Hg2NI (P63/mmc): calculated and measured properties

### Lattice constant c
| source | value | notes |
|---|---|---|
| HSE06 | 11.41 Å | calculated |
| measured | 11.45 Å | diffraction |

### Lattice constant a
| source | value | notes |
|---|---|---|
| HSE06 | 6.79 Å | calculated |
| measured | 6.73 Å | diffraction |